Mg₃Cd₃SeTe₅ (P3m1, #156)
functional: PBEsol+D3(BJ)
hole mass (harmonic mean over directions): 0.279 m_e

HfZr2SiO8 (I-4)
functional: mBJ
hole mass (harmonic mean over directions): 2.496 m_e

GaAl₂N₃ (P3m1, #156)
functional: GGA-PBE
hole mass (harmonic mean over directions): 0.712 m_e

BaSrTi₂O₆ (I4mm, #107)
functional: optB86b-vdW
remark: doubtful
hole mass (harmonic mean over directions): 1.230 m_e

HfTi₂SiO₈ (Pm, #6), +3% uniaxial strain along [010]
functional: GLLB-SC
hole mass (harmonic mean over directions): 2.238 m_e

2H-WSe₂
functional: GLLB-SC
hole mass (harmonic mean over directions): 0.860 m_e
observed: WSe2 (1H monolayer, P63/mmc): hole mass 0.4 m_e (monolayer, doped, scanning SET compressibility)

ScGe₂SbTe₅ (P3m1, #156), -2.4% biaxial strain in the (0001) plane
functional: rev-vdW-DF2
remark: doubtful: the gap is so narrow that the bands may be inverted
hole mass (harmonic mean over directions): 0.126 m_e

As₄Se₄BrClI₂, two-dimensional structure
functional: TPSS
hole mass (harmonic mean over directions): 0.951 m_e